crystal, space group, system, theory, remark, result, experiment
Al4Te2SeS, "P3m1, trigonal", on the lattice of Ga4Te2SeS, PBE+D3(BJ), -, C33 42.30 GPa; C44 13.51 GPa; Poisson's ratio ν_H in the Hill approximation 0.255, -
SrZnOTe, "Cmcm, orthorhombic", -, HSE06 hybrid DFT, -, computed band gap 1.33 eV, -
W7Co, "Im-3m, cubic", -, MACE-MPA-0 (machine-learned potential), -, average volume per atom 15.6 Å3/atom, -
zinc-blende silicon carbide, -, -, DFT (PBEsol), doubtful: it includes the strain energy of another functional's geometry, formation energy per atom -0.27 eV atom⁻¹, "formation enthalpy -0.338 eV/atom (cubic, beta, 298.15 K)"
Al4B4N4As3P, "P-6m2, hexagonal", -, r2SCAN+D3(BJ)-ATM, -, minimum optical phonon frequency ω_min at the Γ point (imaginary modes negative) 27.19 cm^-1, -
wurtzite aluminum arsenide, "P63mc, hexagonal", +1% biaxial strain in the (0001) plane, revPBE+D3(BJ), -, minimum optical phonon frequency ω_min at the Γ point (imaginary modes negative) 67.88 cm^-1, -
gray tin (tin), -, at 3 GPa, DFT (PBE), -, computed band gap 0.00 eV, "Sn (α, Fd-3m) at ambient pressure: band gap 0.0 eV (300 K)"
ZrTaWC3, "P-3m1, trigonal", "-2.4% uniaxial strain along [1-100], other dimensions held", PET-MAD-S 1.6 (machine-learned potential), -, E_strained − E_unstrained 10.09 meV atom⁻¹; tension-positive uniaxial stress -12.05 GPa, -
CaGeMoO6, P312, -, HSE03, -, computed band gap 2.93 eV, -
cubic GeTe, Fm-3m, -, r2SCAN meta-GGA, -, average volume per atom 26.5 Å3/atom, volume 27.27 Å³/atom (diffraction)
bcc tantalum metal, -, -, DFT-LDA, -, average electron speed at the Fermi level 6.329 10⁵ m/s; G_Hill 64.62 GPa; aggregate Young's modulus Y (VRH) 176.4 GPa; C44 67.95 GPa, "shear modulus 68.6 GPa (bcc), Young's modulus 188 GPa (polycrystal, powder metallurgy, read from smoothed curve), C44 82.5 GPa (single crystal, 293 K, adiabatic)"
AgInSe2 (silver indium diselenide), "R3m, rhombohedral", -, DFT-LDA, -, average volume per atom 27.2 Å3/atom, AgInSe2 (I-42d): volume 27.27 Å³/atom (diffraction)
orthorhombic perovskite scandium aluminate, -, -2.4% biaxial strain in the (001) plane, rigid-ion Morse (force field), -, E_strained − E_unstrained 16.09 meV atom⁻¹; mean in-plane stress σ_∥ (positive = tensile) -11.71 GPa, -
MnIn2TiO6, "P-6m2, hexagonal", -3% uniaxial strain along [11-20], revPBE, -, maximum local spin moment 3.399 μ_B, -
Ta3AlC2, P63/mmc, -, LAK, doubtful: it includes the strain energy of another functional's geometry, formation energy per atom -0.64 eV atom⁻¹, -
InAlPSb, Pmm2, -, PBE0@PBE, -, computed band gap 1.28 eV, -
ordered In0.25Ga0.75Se, "Cm, monoclinic", -, PBEsol+D3(BJ), -, computed minimum vertical band gap 0.625 eV, -
α-niobium subcarbide, "Pnma, orthorhombic", "+1.6% uniaxial strain along [010], other dimensions held", WC, -, computed band gap 0.00 eV, "unstrained NbC0.5 (alloy, orthorhombic): band gap 0 eV (a metal, no gap)"
rock-salt potassium chloride, -, -, SCAN, -, average volume per atom 30.6 Å3/atom, volume 30.94 Å³/atom (diffraction)
NbMo3S8, "Imm2, orthorhombic", +0.8% biaxial strain in the (010) plane, GFN1-xTB (tight binding), -, average volume per atom 17.6 Å3/atom, -
Cs5RbCl6, "P2/m, monoclinic", -, HSE06 hybrid DFT, -, computed minimum vertical band gap 6.304 eV, -
Pb3ZrTi2O9, "P4mm, tetragonal", +1.5% biaxial strain in the (001) plane, SevenNet-l3i5 (machine-learned potential), doubtful: it relaxed to a cell whose proportions differ from the given one's by over 8%, average volume per atom 14.2 Å3/atom, -
InGaAlN3, "P3m1, trigonal", -, HSE06@PBE, -, computed minimum vertical band gap 1.577 eV, -
LiSbTe2, Fd-3m, -, DFT (PBEsol), -, electron band mass 0.20 mₑ, -